DFT results

PBEsol predicts that a neutral missing Mn atom (6-fold site) in trigonal Mn3 Nb6 O11 in #164 (pure-element reservoirs, 40-atom supercell) (remark: not the ground state) has a defect formation energy of -0.40 eV.
PBEsol predicts that the (100) surface of ScNbSi in P4/nmm (3.8 Å film) has a density of states within about 0.2 eV of the Fermi level of 1.071 states/eV per atom.
rev-vdW-DF2 predicts that Ge substituting for B in LiSrBO3 in P21/c (1 in 4) has a net spin moment of the cell of 1 μB and a largest spin moment on one atom of 0.251 μB.
rVV10 predicts that a sheet of monoclinic Mg1 O4 Sn3 in #12 (1-layer slab) has a mean electron mass of 0.78 m_e.
HSE06 gives Fe substituting for Si in Cu2HgSiSe4 in Pmn21 (1 in 4) (remark: doubtful: it includes the strain energy of another functional's geometry) a substitution energy of 1.05 eV.
HSE06 predicts that Au on the Cu site (next to 2 Al, 8 Cu and 2 Ni) in tetragonal Al1 Cu6 Ni1 in #123 (substituted fraction x = 1/24) has a density of states within about 0.4 eV of the Fermi level of 0.279 states/eV per atom.
PET-MAD-S 1.6 (machine-learned potential) predicts that tetragonal Cu1 F1 S1 Sr1 in #129 has a volume of 16.8 Å³/atom. As measured, it has a volume of 16.94 Å³/atom (diffraction).
WC gives cubic Fe7 Rh1 in #229 a density of states within about 0.4 eV of the Fermi level of 0.879 states/eV per atom, a spin polarisation near the Fermi level of 7.51 % and a largest spin moment on one atom of 2.549 μB.